Calculations on Ti2HfCN2 (space group P3m1) with TPSS yield a volume per atom of 11 Å³/atom.
With DFT (LDA), we obtain for Li2TaNbO6 (space group R3) (R3 order with 50% unlike pairs) a crystallographic density D_x of 5.615 g/cm3, a ⟨d_NN⟩ of 1.881 Å, a unit-cell parameter a of 5.175 Å and a cell length c of 29.35 Å.
Calculations on ordered InGa0.5Al0.5Se3 (space group P-6m2) with PBE+D3(BJ)-ATM yield a bulk modulus of 62 GPa.
Calculations on ordered In0.375Al0.625N (space group P3m1) (+4.5% uniaxial strain along [0001]) with PET-OMAD-S (machine-learned potential) yield a strain energy of 21.58 meV atom⁻¹ and a uniaxial stress (tension positive) of 12.83 GPa.
Calculations on MnZn5O6 (space group P3m1) (+3% uniaxial strain along [11-20]) with PET-OMat-S (machine-learned potential) yield a strain energy of 3.983 meV atom⁻¹ and a uniaxial stress (tension positive) of 3.309 GPa.
Calculations on a two-dimensional crystal of vanadium(IV) selenide (-1% biaxial strain in its plane) with DFT (PBEsol) (remark: without LO-TO splitting) yield a maximum zone-center phonon frequency (no LO-TO splitting) of 360 cm-1.
Calculations on NiAgCu2 (space group P2/m) with EAM (force field) yield a frequency of the lowest Γ-point optical mode (negative values denote imaginary frequencies) of 34.99 cm-1.
Calculations on tetragonal hafnium dioxide (+1% uniaxial strain along [001]) with GW (G₀W₀@PBE) yield a theoretical lowest direct bandgap of 6.237 eV. Experiment gives unstrained HfO2 (monoclinic, P21/c) a smallest direct gap of 5.61 eV (powder, 300 K, diffuse reflectance).